DFT results

BaFCl (F-43m) by PBE+D3 → cell volume per atom 27.5 Å3/atom; vs experimental value: BaFCl (P4/nmm): volume = 23.56 Å³/atom (diffraction)
ordered HgS$_{0.125}$Se$_{0.5}$Te$_{0.375}$ (P3m1) by PET-OMat-S (machine-learned potential) → cell volume per atom 32.6 Å3/atom
SiIn (I$\bar{4}$m2) by GGA-PBEsol → cell volume per atom 20.6 Å3/atom
Sc$_5$N$_4$P (R$\bar{3}$m) by MACE-MPA-0 (machine-learned potential) → cell volume per atom 12.7 Å3/atom
ZrSiO$_4$ (P2) by BLYP → cell volume per atom 19.7 Å3/atom; vs experimental value: ZrSiO4 (I41/amd): volume = 10.94 Å³/atom (diffraction)
VSnS$_4$ (vanadium tin sulfide) (P3m1), -2.25% biaxial strain in the (0001) plane by PBE+D3(BJ) → cell volume per atom 19.2 Å3/atom
ordered CdSe$_{0.5}$Te$_{0.5}$ (P4/mmm) by GGA-PBEsol → cell volume per atom 24.6 Å3/atom
Ti$_2$RuIrO$_8$ (titanium ruthenium iridium oxide) (Cmm2) by SevenNet-0 (machine-learned potential) → cell volume per atom 11.0 Å3/atom
2H-YCuO2 (P63/mmc) by r²SCAN → cell volume per atom 15.3 Å3/atom
NaTi$_2$Cr$_6$O$_{13}$ (sodium titanium chromium oxide) (R$\bar{3}$) by PBE+U → cell volume per atom 11.4 Å3/atom
In$_3$GaAl$_2$N$_6$ (indium gallium aluminum nitride) (Cm), -1% uniaxial strain along [100] by PET-OMat-S (machine-learned potential) → cell volume per atom 13.4 Å3/atom
Bi4S3Te3 (R3m), -0.5% biaxial strain in the (0001) plane by MACE-MPA-0+D3(BJ) (machine-learned potential) → cell volume per atom 29.4 Å3/atom
YScGaN$_3$ (yttrium scandium gallium nitride) (Cmmm) by GGA-PBEsol → cell volume per atom 11.9 Å3/atom
Mg$_4$PbP$_2$Bi$_2$ (P4/mmm) by GGA-PBEsol → cell volume per atom 27.2 Å3/atom
β-AuCd, -0.5% biaxial strain in the (110) plane by GGA-PBEsol → cell volume per atom 18.2 Å3/atom; vs experimental value: unstrained AuCd (Pm-3m): volume = 18.30 Å³/atom (diffraction)
hexagonal close-packed Ru by GGA-PBEsol → cell volume per atom 13.3 Å3/atom; vs experimental value: volume = 13.55 Å³/atom (diffraction)